DFT results

Calculations on an iodine substitutional on tellurium in ordered In0.5Ga0.5Se0.5Te0.5 [R3m, #160] (1 in 7) with PBE+D3 yield a calculated widest gap in the density of states around EF of 0.428 eV and a calculated energy gap between occupied and unoccupied states of 0.000 eV.
With r2SCAN meta-GGA, we obtain for LiAsSe2 [C2/m, #12] a calculated widest gap in the density of states around EF of 0.544 eV and a calculated energy gap between occupied and unoccupied states of 0.544 eV. Experimentally, LiAsSe2 (Cc) has a band gap of 1.06 eV (powder).
Calculations on a neutral P-on-As antisite in Ga2PAs [P-4m2] (32-atom cell) with HSE06@PBE yield a calculated widest gap in the density of states around EF of 1.604 eV and a calculated energy gap between occupied and unoccupied states of 1.604 eV. As measured, undoped Ga2PAs (alloy, F-43m) has a band gap of 2.0 eV (300 K).
Calculations on Au substituting for Hg in a sheet of HgSO4 (1 in 4) with HSE06@PBE (remark: doubtful) yield a calculated widest gap in the density of states around EF of 1.934 eV.
Calculations on a neutral In vacancy in In2AlPAs2 [Cm] (30-atom cell) with LAK (remark: doubtful: the moment doesn't fit the electron count, so bands are partly filled on this k-mesh) yield a calculated widest gap in the density of states around EF of 0.929 eV and a calculated energy gap between occupied and unoccupied states of 0.000 eV.
With PBE0@PBE, we obtain for neutral antisite germanium on the tin sublattice in ordered Sn0.5Ge0.5O2 [Cmmm, #65] (24-atom cell) a calculated widest gap in the density of states around EF of 3.199 eV and a calculated energy gap between occupied and unoccupied states of 3.199 eV.
Calculations on neutral antisite gallium on the indium sublattice (site 3 of 3) in ordered In0.6Ga0.4As [Cm, #8] (30-atom cell) with PBEsol0 yield a calculated widest gap in the density of states around EF of 0.357 eV and a calculated energy gap between occupied and unoccupied states of 0.357 eV.
Calculations on an arsenic substitutional on sulfur (3-fold site) in PbHgS2 [R3m, #160] (12.5% As) with r2SCAN meta-GGA yield a calculated widest gap in the density of states around EF of 0.591 eV and a calculated energy gap between occupied and unoccupied states of 0.000 eV.
With mBJ, we obtain for aluminium oxide [R-3, #148] a calculated widest gap in the density of states around EF of 7.498 eV and a calculated energy gap between occupied and unoccupied states of 7.498 eV. In the lab, Al2O3 (α, R-3c) shows a band gap of 8.8 eV (300 K).
With DFT (PBE), we obtain for PbSiC2 [R3m, #160] (under -1% of biaxial strain in the (0001) plane (on the ordered crystal's own axes)) a calculated widest gap in the density of states around EF of 0.470 eV and a calculated energy gap between occupied and unoccupied states of 0.470 eV.
Calculations on ordered Cd0.75Zn0.25S [P-43m, #215] with DFT (PBE) yield a calculated widest gap in the density of states around EF of 1.181 eV and a calculated energy gap between occupied and unoccupied states of 1.181 eV.
With HSEsol, we obtain for Sb substituting for Cd in CdZn3S4 [P3m1] (1 in 4) a calculated widest gap in the density of states around EF of 1.813 eV, a calculated energy gap between occupied and unoccupied states of 0.000 eV, a net magnetic moment of the simulation cell (spin only) of 1 Bohr magnetons and a maximum local spin moment of 0.195 Bohr magnetons. In the lab, Cd0.25Zn0.75S (alloy, P63mc) shows a band gap of 3.2 eV (film, optical absorption).